Simulation summary

According to DFT (PBEsol), orthorhombic Co2IrRuSi4 in Pmmm, no. 47 (external pressure of 15 GPa) has a density of states within about 0.2 eV of the Fermi level of 0.488 states/eV per atom. According to DFT (PBEsol), monoclinic Co5Ti in Cm, no. 8 has a volume of 10.9 Å³ per atom. As measured, AsU (Fm-3m) has a formation enthalpy of -234.3 kJ/mol (298.15 K, National Bureau of Standards selected thermochemical value). According to DFT (r2SCAN), cubic AsU in Fm-3m, no. 225 has a formation energy of -1.15 eV per atom. At the LAK level, monoclinic As3Cd2PSi2 in Cm, no. 8 (P1 chemical order, 50% hetero-pairs) shows a density of states within about 0.4 eV of the Fermi level of 0.089 states/eV per atom. According to TASK, orthorhombic C12H8O4S4 in C2221, no. 20 ((001) in-plane biaxial strain of -2.4%) has a calculated band gap of 1.94 eV. At the GLLB-SC level, tetragonal Hf3O8Zr in P-4m2, no. 115 ((001) plane strained biaxially by -3%, remaining dimensions unchanged) shows a calculated smallest direct gap of 7.660 eV. As measured, LaSb (Fm-3m) has a formation enthalpy of -1.353 eV/atom (300 K, direct-reaction isoperibol calorimetry). At the PET-MAD-S 1.6 (machine-learned potential) level, CsCl-type LaSb in Pm-3m shows a formation energy of -1.15 eV per atom. According to DFT (r2SCAN), tetragonal MoNi2W in P4/mmm, no. 123 has a density of 12.63 g/cm³, a mean distance to the nearest neighbour of 2.634 Å, a lattice constant a of 2.645 Å, a lattice constant c of 7.463 Å and a mean distance from the Ni site to its 12 nearest neighbours of 2.643 Å. At the DFT (PBE) level, orthorhombic B4MnY in Pbam, no. 55 shows a volume of 9.6 Å³ per atom. At the MACE-MPA-0 (machine-learned potential) level, hexagonal Cl3CsHf in P63/mmc, no. 194 shows an elastic constant C44 of 11.08 GPa, a Poisson's ratio (Hill average) of 0.299, a longitudinal speed of sound in a polycrystal of 2.810 km/s, a transverse speed of sound in a polycrystal of 1.506 km/s and an elastic Debye temperature of 163.5 K. According to PET-OMat-S (machine-learned potential), tetragonal CoCuPt4Ru2 in P4/mmm, no. 123 ((001) in-plane biaxial strain of -0.5%) has an energy relative to the unstrained cell of 0.733 meV/atom and a mean in-plane stress, positive in tension of -1.679 GPa. At the r2SCAN+D3(BJ) level, C6F4I2 in P21/c (-2% biaxial strain in the (001) plane) shows an electron effective mass of 0.79 electron masses. According to vdW-DF2, orthorhombic FeMn4Ni3 in Pmmm, no. 47 has a magnetic moment of 1.96 μB per atom. According to hybrid DFT (HSE06), trigonal InO4W in P-3m1, no. 164 has a volume of 19.0 Å³ per atom. At the DFT (r2SCAN) level, monoclinic Ag3KO6Rb2 in C2/m, no. 12 shows a formation energy of -0.79 eV per atom. According to v2-sregTM, triclinic Ga4S2SeTe in P1, no. 1 has a calculated band gap of 1.34 eV.